ZnPo (space group F-43m)
functional: r2SCAN+rVV10
calculated electronic band gap: 0.17 eV

CaV2O6 (space group C2/m, No. 12)
functional: hybrid DFT (HSE06)
calculated electronic band gap: 4.51 eV

LuI3 (space group R-3)
functional: HSE06+D3
calculated electronic band gap: 3.66 eV
experimental value: band gap 4.2 eV

In3SeS2 (space group Cm, No. 8)
functional: hybrid DFT (HSE06)
calculated electronic band gap: 1.50 eV

K2CuTaSe4 (space group Fddd, No. 70)
functional: r2SCAN+rVV10
calculated electronic band gap: 2.22 eV

CsBiGe2O6 (space group Pm, No. 6)
functional: DFT (r2SCAN)
calculated electronic band gap: 3.59 eV

BaSbO3 (space group R-3)
functional: hybrid DFT (HSE06)
calculated electronic band gap: 1.65 eV
experimental value: BaSbO3 (breathing-distorted cubic perovskite, Fm-3m): smallest direct gap 2.54 eV (powder, 300 K, diffuse reflectance spectroscopy)

K3BAs2 (space group R-3c, No. 167)
functional: r2SCAN+rVV10
calculated electronic band gap: 1.94 eV

CsGe2Br5 (space group Cm, No. 8)
functional: HSE06+D3
calculated electronic band gap: 2.06 eV

AgSnF3 (space group R3c, No. 161)
functional: r2SCAN+rVV10
calculated electronic band gap: 2.94 eV

scheelite-type LuAsO4
functional: hybrid DFT (HSE06)
calculated electronic band gap: 5.93 eV

NaTl2ScF6 (space group Fm-3m, No. 225)
functional: DFT (r2SCAN)
calculated electronic band gap: 4.97 eV